Calculated properties

ordered NiP0.5As0.5 (space group C2/m), (100) plane strained biaxially by +2.4%, remaining dimensions unchanged
functional: DFT-PBEsol
density of states within about 0.2 eV of the Fermi level: 0.487 states/eV per atom
energy relative to the unstrained cell: 16.64 meV/atom
mean in-plane stress, positive in tension: 8.017 GPa

MgO, -1.6% (001) biaxial strain
functional: rigid-ion Morse (force field)
volume: 9 Å³/atom
experiment: unstrained MgO (Fm-3m): volume 9.34 Å³/atom (diffraction)

HfTa3O8 (space group C2/m)
functional: SevenNet-l3i5 (machine-learned potential)
remark: without LO-TO splitting
top optical phonon: 600 cm-1

Fe2Si2O7 (space group C2/c)
functional: PBE+U
lattice constant a: 7.063 Å
lattice constant b: 8.168 Å
lattice constant c: 9.600 Å
β of the conventional cell: 109.7 °